First-principles data

When the (221) surface of Nb6GaTe in Pm-3 is calculated with DFT-PBEsol, the surface energy per unit area is 2.13 J m-2.
We ran DFT (r2SCAN) on AlPd$_2$ in Pnma and found that its magnetization M is 0.00 μB/atom.
When Rb2GeBr2Cl2 in Fmm2 is calculated with r2SCAN+rVV10, the calculated E$_{gap}$ is 2.03 eV.
When CuF$_6$InZn in R3 is calculated with DFT (r2SCAN), the calculated E$_{gap}$ is 0.22 eV.
We ran DFT-PBEsol on CaPbTl$_2$ in P4/mmm (wavelength: 532, thickness: 10) and found that its b* component in CIE L*a*b* color space is 4, its chroma is 4, its solar absorptance of a flat surface is 19 %, its visible light transmission (VLT) at 10 nm film thickness is 28 %, its width of the hyperbolic energy window is 0.00 eV and its absolute reflectance anisotropy between polarizations at 532 nm is 4 points.
When O$_2$RbRh in R$\bar{3}$m is calculated with DFT (r2SCAN), the D$_{calc}$ is 6.77 g/cm³, the energy relative to competing phases is 4 meV/atom and the cohesive energy per atom is 4.15 eV/atom.
When LaNaO$_2$ in R$\bar{3}$m is calculated with hybrid DFT (HSE06), the calculated E$_{gap}$ is 5.46 eV.
We ran r2SCAN+D4, averaged at 300 K on 2H-MoSe$_2$ and found that its average effective mass of holes is 0.94 m0. Experiment gives MoSe2 (P63/mmc) a hole mass of 0.6 m_e (monolayer, 80 K, micro-ARPES).
We ran DFT (r2SCAN) on LuZrRh2 in Fm-3m and found that its magnetization M is 0.00 μB/atom.
When CaBeF4 in I41/amd is calculated with r2SCAN+rVV10, the D$_{calc}$ is 2.92 g/cm³, the energy relative to competing phases is -32 meV/atom and the cohesive energy per atom is 5.55 eV/atom.
We ran r2SCAN+rVV10 on ordered Cs$_{0.5}$K$_{0.5}$Au in P$\bar{6}$m2 and found that its D$_{calc}$ is 6.48 g/cm³, its energy relative to competing phases is 42 meV/atom, its cohesive energy per atom is 2.59 eV/atom and its total density of states (TDOS) at E$_F$ is 0.34 per eV per atom.
When Na2UO4 in Pbam is calculated with DFT (r2SCAN), the calculated minimum vertical gap between the valence and conduction bands is 2.15 eV.